Computed values

HSE06 run on ordered Sn0.125Ge0.125Si0.75 (I-4) finished: mean atomic volume = 21.9 Å3/atom
r²SCAN-L run on Hg5ZnSTe5 (P3m1) finished: mean atomic volume = 33.4 Å3/atom
r²SCAN+rVV10 run on Mo2AuSe4 (Fd-3m), lattice fixed to that of Cr2AuSe4 finished: mean density of states in a window of roughly ±0.4 eV centred on EF = 0.430 states/eV per atom, spin polarization near the Fermi level = 67.79 %, maximum spin magnetic moment on a single atom = 2.067 Bohr magnetons
HSE06 run on CsBrF2 (P63/mmc), on the lattice of CsIF2 finished: calculated minimum direct energy gap = 4.809 eV, modulus of rigidity (Hill average) = 2.09 GPa, Hill Young's modulus EH = 5.83 GPa, elastic stiffness constant C11 = 12.65 GPa, elastic stiffness constant C12 = 5.62 GPa, elastic stiffness constant C13 = 7.74 GPa
HSE06 run on MgPb2ZnS4 (I-4), pressurized to 4 GPa finished: calculated band-gap energy = 1.90 eV
rev-vdW-DF2 run on beta-GaSe, uniaxial strain ∥ [0001]: -0.5% finished: strong optical absorption onset E_onset at 10 μm⁻¹ = 2.628 eV, optical reflectivity at a wavelength of 589 nm = 30.53 %, refractive index at a wavelength of 589 nm = 3.460, optical extinction coefficient at a wavelength of 589 nm = 0.172, refractive index at a wavelength of 193 nm = 2.114, optical extinction coefficient at a wavelength of 193 nm = 2.527; vs measured: unstrained GaSe (phase not stated): refractive index 2.6 (mid-infrared)
EAM (force field) run on NiCo6Ag (P4/mmm) finished: bulk modulus B0 = 161 GPa
PBEsol run on orthorhombic perovskite BaTiO3 (remark: doubtful) finished: mh* (harmonic average over directions) = 1.205 m_e
MACE-MPA-0+D3(BJ) (machine-learned potential) run on ordered GaSe0.75S0.25 (Cm), shear strain of +1.5% between the [010] and [100] directions finished: energy relative to the unstrained structure = 0.197 meV/atom, shear stress component = 0.174 GPa
CHGNet 0.3.0 (machine-learned potential) run on V2Ti2O7 (Fd-3m) (remark: without LO-TO splitting) finished: highest-frequency Γ mode without LO–TO splitting = 829 cm^-1
PBEsol run on Rb2SrSn2S4 (C2/m), biaxially strained by +1% in the (001) plane (remark: doubtful) finished: mh* (harmonic average over directions) = 0.528 m_e
PBEsol run on AgAl (P2_13) finished: calculated band-gap energy = 0.00 eV
PBEsol run on C18H10O4 (P-1) finished: calculated minimum direct energy gap = 1.512 eV
BEEF-vdW run on TiVB2 (Pmc21) finished: mean density of states in a window of roughly ±0.2 eV centred on EF = 0.447 states/eV per atom
MS1 run on CrTa4NbGe6 (P2/m) (remark: doubtful: it includes the strain energy of another functional's geometry) finished: formation enthalpy = 0.10 eV atom⁻¹
MACE-MPA-0 (machine-learned potential) run on SrSnSe2 (Cm) finished: frequency of the lowest Γ-point optical mode (negative values denote imaginary frequencies) = -36.55 cm^-1
revTPSS run on Ta4Mo3 (I4/mmm) finished: mean atomic volume = 16.6 Å3/atom
r²SCAN run on Al5InN6 (P2/m) finished: mean Al-site bond distance (CN = 6) = 2.060 Å
r²SCAN0 run on LiZn2AlO4 (I-42m) finished: calculated minimum direct energy gap = 5.378 eV
PBEsol run on Hf2TiMoN2 (Amm2) finished: mean density of states in a window of roughly ±0.2 eV centred on EF = 0.541 states/eV per atom
SCAN run on SrSbAsO6 (P312) finished: strong optical absorption onset E_onset at 10 μm⁻¹ = 4.806 eV, optical reflectivity at a wavelength of 589 nm = 9.272 %, refractive index at a wavelength of 589 nm = 1.876, optical extinction coefficient at a wavelength of 589 nm = 0.000, refractive index at a wavelength of 193 nm = 1.837, optical extinction coefficient at a wavelength of 193 nm = 0.481
PET-OMat-S (machine-learned potential) run on Ni9ZnSi2 (P4/mmm) finished: frequency of the lowest Γ-point optical mode (negative values denote imaginary frequencies) = 105.1 cm^-1
MACE-MPA-0 (machine-learned potential) run on orthorhombic Zr3N4 finished: mean atomic volume = 12.7 Å3/atom; vs measured: Zr3N4 (I-43d): volume 10.94 Å³/atom (diffraction)
PET-MAD-S 1.6 (machine-learned potential) run on YAu4Ag2 (I4/mmm), biaxially strained by +2% in the (001) plane finished: mean atomic volume = 20.0 Å3/atom
r²SCAN run on Cu3AsTe4 (I-42m) finished: formation enthalpy = -0.07 eV atom⁻¹
sX-LDA run on Cs2NiBrCl5 (I4mm) finished: calculated minimum direct energy gap = 1.587 eV
optB88-vdW run on Ag3POSe3 (Cm) finished: formation enthalpy = -0.30 eV atom⁻¹
r²SCAN run on YCr4C4 (I4/m) finished: mean density of states in a window of roughly ±0.2 eV centred on EF = 0.487 states/eV per atom, spin polarization near the Fermi level = 32.80 %, maximum spin magnetic moment on a single atom = 1.090 Bohr magnetons
r²SCAN run on V2SnO6 (P-31m), ferromagnetic order finished: net spin moment = 0.22 Bohr magnetons per atom
LDA run on MgGa2GeN4 (Pmm2) (remark: doubtful: it includes the strain energy of another functional's geometry) finished: formation enthalpy = -0.70 eV atom⁻¹
LDA run on Sc2InS (R-3m), +3% uniaxial strain along [1-100], other dimensions held finished: calculated band-gap energy = 0.00 eV
rVV10 run on C10H10Cl2CdN6O2 (P-1), biaxially strained by +2.4% in the (001) plane finished: energy relative to the unstrained structure = 1.227 meV/atom, ⟨σ∥⟩ (tension positive) = 0.738 GPa